Simulation summary

| Compound | Space group | Case | Theory | Result | measured |
|---|---|---|---|---|---|
| ZrTe3 | P21/m | - | r²SCAN+D4 | E<sub>f</sub> -0.83 eV atom⁻¹ | - |
| Rh<sub>2</sub>ZnAl | No. 225 | - | r²SCAN | density 9.37 g cm⁻³; signed distance to the hull of all other phases (positive above) 6 meV atom⁻¹; cohesion energy 4.84 eV atom⁻¹; density of states at the Fermi level 0.26 per eV per atom | - |
| Cs<sub>2</sub>AgNbTe<sub>4</sub> | No. 70 | - | r²SCAN, of the electrons alone, at long wavelengths | optical birefringence 0.317; refraction index 2.344 | - |
| KSnSb | No. 160 | - | r²SCAN+rVV10 | cell volume per atom 36.1 Å³/atom | KSnSb (P63mc): volume = 35.89 Å³/atom (diffraction) |
| TaWB<sub>3</sub> | No. 63 | - | r²SCAN, from the optical spectrum | intraband plasma frequency 5.69 eV | - |
| Cu<sub>2</sub>TeI | No. 99 | - | r²SCAN+rVV10, from the optical spectrum | intraband plasma frequency 3.31 eV | - |
| β-SeO2 | Pmc21 | - | r²SCAN+rVV10 | static ε<sub>r</sub> 10.1 | - |
| Ga4SbAsP2 | I-4 | - | HSE | computed direct band gap 1.47 eV; density 4.87 g cm⁻³; signed distance to the hull of all other phases (positive above) 34 meV atom⁻¹ | - |
| KCuS | No. 62 | element: Cu | harmonic phonons in HSE06 (as a correction to r²SCAN's) | per-axis RMS thermal displacement of Cu atoms at 0 K from HSE06 0.0574 Å; per-axis RMS thermal displacement of Cu atoms at 298 K from HSE06 0.167 Å | - |
| Ag6O | P-3m1 | - | r²SCAN+rVV10 | solar absorption efficiency of a flat surface 23 %; plasmonic quality factor −ε<sub>1</sub>/ε<sub>2</sub> at 633 nm 2.03; reflectivity R(λ = 633 nm) 80 %; ΔR between polarizations at 633 nm 4 points | - |
| Os<sub>2</sub>AgAu<sub>2</sub>Al<sub>3</sub> | No. 123 | - | GGA-PBEsol | total magnetic moment per atom 0.00 Bohr magnetons per atom | - |
| NaCuTe | P4/nmm | - | the Wannier-Mott model (on r²SCAN's masses and permittivity) | Wannier-Mott exciton radius 39.3 Å; exciton binding energy in the hydrogenic Wannier model 0.025 eV | - |